Crystal; Symmetry; System; experiment; Theory; Remark; Computed band gap [eV]
BaPrAlO4; P2_12_12_1, no. 19; -; -; HSE06; 4f levels left out; 5.89
copper aluminium ditelluride; P2_1/c, no. 14; -; CuAlTe2 (I-42d): band gap 2.06 eV; HSE06; -; 2.07
Li2GdSiN3; C2/m, no. 12; -; -; r2SCAN; -; 2.46
Ga3BO6; Pnma, no. 62; -; -; HSE06; -; 4.92
zinc aluminum telluride; Ama2, no. 40; -; -; HSE06; -; 1.79
GeSi2O6; C2/c, no. 15; -; -; HSE06; -; 6.62
Zn2(NH2)F3; P222_1, no. 17; -; -; HSEsol; -; 5.22
LaAgAlTaO6; F-43m; -; -; HSE06; -; 4.20
Sc2Ti2O7; Fd-3m, no. 227; -; -; HSE06; -; 3.97
Sr7Si21N32; Pm, no. 6; -; -; G0W0 with spin-orbit coupling; -; 3.73
SrTh2SiBi2; P-3m1, no. 164; -; -; r2SCAN+rVV10; -; 0.00
Sr21Gd2O24; P2/m, no. 10; -; -; HSE06; -; 4.55
ramsdellite titanium(IV) oxide; Pnma, no. 62; -; TiO2 (phase not stated): band gap 3.0 eV (298 K); revTPSS; -; 2.65
AlRhF6; R32; -; -; HSE06; -; 3.86
BiNiFeSbS2; P2_1, no. 4; -; -; HSE06; -; 0.00
Li8Sr2Al2Sb2Se5; R-3m, no. 166; -; -; HSE06; -; 1.54
Hf6N; Pmma, no. 51; -; -; r2SCAN; -; 0.00
NaCu5As2S8; Pm; -; -; HSE06; -; 0.99
neodymium orthovanadate; P2_1/c, no. 14; -; band gap 3.26 eV (monazite, single crystal, 298 K, metastable, recovered after decompression, optical absorption); r2SCAN; 4f levels left out; 3.85
praseodymium orthogallate; R-3c, no. 167; -; -; HSE06; 4f levels left out; 5.62
delafossite CuNbN2; -; -; optical gap 1.3 eV (optical absorption onset); HSE06; -; 1.17
Pt2Sb3; R-3, no. 148; -; -; r2SCAN; -; 0.00
In15SbO24; R3, no. 146; -; -; HSE06; -; 1.46
CaTa2O4; Pbcm, no. 57; -; -; HSEsol; -; 2.18
Tl2WO4; C2; -; -; r2SCAN; -; 3.70
Sb2TeSe2; Pnma; -; -; r2SCAN+D4; -; 0.69
KBaZnAlTe4; I222, no. 23; -; -; HSE06; -; 2.30
AcInN2; Pnma, no. 62; -; -; HSE06; -; 1.47
bixbyite Al2O3; Ia-3; -; Al2O3 (phase not stated): band gap 8.7 eV; HSE06; -; 7.37
Ge12Si5; Fd-3m, no. 227; start: r²SCAN; -; GW (G₀W₀@r2SCAN); -; 1.55
AgHg2GaS4; I-42m, no. 121; -; -; an optimally tuned hybrid with spin-orbit coupling; -; 1.33
Cu16RuSi7O24; P1; -; -; B3LYP; -; 1.63